crystal, space group, theory, result, experiment
ordered Sr0.5Ca0.5HfO3, No. 31, HSE06, computed energy gap 6.06 eV, -
Mg1 Mo1 O3, No. 62, r2SCAN+U, maximum altermagnetic splitting ΔE_max 0.08 eV; average AM spin splitting 0.013 eV; E(lowest non-altermagnetic order) − E(lowest altermagnetic order) 4.7 meV per magnetic atom, -
NbPdZn2, P4mm, r2SCAN, ΔEf -0.34 eV per atom, -
O6 Tc2 Ti1, No. 60, r2SCAN+U, largest atomic magnetic moment 1.57 μB; μ0M 0.00 T; energy by which FM order is favored over the best competing order -127 meV per magnetic atom, -
CaYFe4Si4, P4/mmm, PBEsol, modulus of rigidity 71 GPa; Young's modulus 180 GPa, -
Sr2MgIn2N4, P21/c, r2SCAN, volume 16.4 Å3/atom, -
Ga1 N4 Ti3, No. 156, r2SCAN, ΔEf -1.58 eV per atom, -
LiCuMnSe2, P3m1, r2SCAN, magnetization M 0.00 μB/atom, -
Ge1 Sr4 Te2, No. 122, HSE06, computed energy gap 1.55 eV, -
Al9 Ba1 Fe2, No. 191, r2SCAN, volume 18.1 Å3/atom, -
Cr4 N3 Zn1, No. 12, r2SCAN, computed energy gap 0.00 eV, -
Bi1 O4 P1, No. 15, r2SCAN, computed energy gap 4.06 eV, "Bi1 O4 P1 (P21/c): optical gap = 3.8 eV (from a Tauc plot for an indirect gap, at an unstated temperature, by diffuse reflectance, on a powder)"
Mn2 O4 Ti1, No. 164, r2SCAN+U, largest atomic magnetic moment 4.36 μB; μ0M 0.00 T; energy by which FM order is favored over the best competing order -28 meV per magnetic atom, "Mn2 O4 Ti1 (α, P4122): ordered moment = 4.9 μB (for Mn, Mn I site, neutron diffraction); Mn2 O4 Ti1 (β, Fd-3m): saturation moment per atom = 0.071 μB"
Li4HgS3, P-4m2, HSEsol, ΔEf -1.15 eV per atom, -
Pb1 Sr3 Te4, No. 221, r2SCAN+rVV10, ΔEf -1.65 eV per atom, -
Nb2 Sc1 Si1 Sn2 Zr2, No. 46, r2SCAN, D_calc 7.09 g/cm³; cohesive energy Ec 5.52 eV per atom; electronic DOS g(EF) 0.721 per eV per atom, -
Al1 Mo1 O7 P1, No. 146, r2SCAN+rVV10, magnetization M 0.00 μB/atom, -
O7 Ta2 W1, No. 71, r2SCAN+rVV10, largest atomic magnetic moment 0.09 μB; μ0M 0.02 T; abs(P(EF)) 77 %, -
Fe2 Li1 O6 Tc1, No. 1, r2SCAN+U, ΔEf -1.76 eV per atom, -
B1 C1 Ta2(1 1 1) surface, No. 63, r2SCAN, specific surface energy 2.27 J/m^2, -
Bi3 O4, No. 2, r2SCAN+rVV10, computed energy gap 1.13 eV, -
Ba2 Se5 Zn3, No. 8, r2SCAN, ΔEf -1.37 eV per atom, -
Cr1 N3 Th2(0 1 3) surface, No. 71, PBEsol, E_vac − EF 3.45 eV, -
Be1 C2 F3 Sc3, No. 186, r2SCAN, ΔEf -2.21 eV per atom, -